First-principles data

Q: What does TASK give for HfSe₂ (space group R3̄m)?
A: The theoretical band gap is 1.32 eV.
Experiment gives HfSe2 (phase not stated) a band gap of 1.13 eV (indirect, bulk).

Task: estimate the PET-OMat-S (machine-learned potential) result for Al₂BP₂As (space group I4̄m2).
Answer: shear modulus (Hill average) 52.56 GPa, Young's modulus (Hill average) 132.6 GPa, elastic constant C11 166.1 GPa, elastic constant C12 36.40 GPa, elastic constant C13 65.61 GPa and elastic constant C33 172.0 GPa

Task: estimate the GFN1-xTB (tight binding) result for Al₃P₂As (space group P3m1) (biaxially strained by +2.25% in the (0001) plane).
Answer: energy relative to the unstrained cell 9.293 meV/atom and mean in-plane stress, positive in tension 2.966 GPa

Task: estimate the WC result for LaYGa2Al2 (space group P-3m1).
Answer: density of states within about 0.2 eV of the Fermi level 0.666 states/eV per atom

Task: estimate the PBEsol result for ordered InP₀.₈Sb₀.₂ (space group I4̄).
Answer: energy of formation -0.17 eV/atom

Q: What does r²SCAN+D3(BJ) give for TiWS₂Se₂ (space group P6̄m2) (constrained to the WNbS₂Se₂ lattice)?
A: The density of states within about 0.2 eV of the Fermi level is 0.153 states/eV per atom.

Q: What does GW (G0W0 from r²SCAN) give for ordered Ge₀.₂Si₀.₈ (space group I4̄m2)?
A: The theoretical smallest direct gap is 1.144 eV.

Q: What does WC give for MoTi₂In (space group P4/mmm)?
A: The theoretical band gap is 0.00 eV.

Task: estimate the LDA result for AlGaLi₂O₄ (space group I4̄).
Answer: bulk modulus 106 GPa

Q: What does r2SCAN give for TaAg₃Se₂Te₂ (space group Cmm2)?
A: The density is 6.016 g/cm³, the mean distance to the nearest neighbour is 2.587 Å, the lattice constant a is 8.689 Å, the lattice constant b is 9.225 Å, the lattice constant c is 6.321 Å and the mean distance from the Ag site to its 6 nearest neighbours is 2.853 Å.

Task: estimate the HSE06 result for ZnCs₂F₅ (space group P4/mmm) (biaxially strained by +2% in the (001) plane).
Answer: lowest optical phonon at the zone centre (negative if imaginary) 47.88 cm⁻¹

Q: What does r2SCAN give for GaNi₆Nb (space group P4/mmm)?
A: The density of states within about 0.2 eV of the Fermi level is 0.227 states/eV per atom.

Task: estimate the HSE06 result for BaSiF₆ (space group R3̄m) (+1% axial strain in the [0001] direction).
Answer: lattice constant a 7.238 Å, lattice constant c 7.086 Å, density 4.330 g/cm³, mean distance to the nearest neighbour 1.834 Å, shortest distance from Ba to its first shell of neighbours 2.817 Å and longest distance from Ba to its first shell of neighbours 2.888 Å
When unstrained BaSiF6 (R-3m) is measured, a = 7.189, c = 7.015 Å (diffraction) and the density is 4.28 g/cm³ (294 K).

Task: estimate the SOGGA result for GaIn₃YN₅ (space group R3m).
Answer: volume 15.0 Å³/atom

Task: estimate the r2SCAN result for beta-Sn (space group I41/amd) (+1% biaxial strain in the (110) plane).
Answer: lattice constant a 5.877 Å, lattice constant c 3.238 Å, density 7.052 g/cm³, mean distance to the nearest neighbour 3.048 Å, shortest distance from Sn to its first shell of neighbours 3.048 Å and longest distance from Sn to its first shell of neighbours 3.238 Å
As measured, unstrained Sn (white, tetragonal, I41/amd) has a density of 7.31 g/cm³ (298 K). As measured, unstrained Sn (β tetragonal, I41/amd) has a = 5.831 Å.

Q: What does r2SCAN give for WH (space group P63/mmc) (-3% biaxial strain in the (0001) plane)?
A: The strain normal to the (0001) plane is 2.331 %.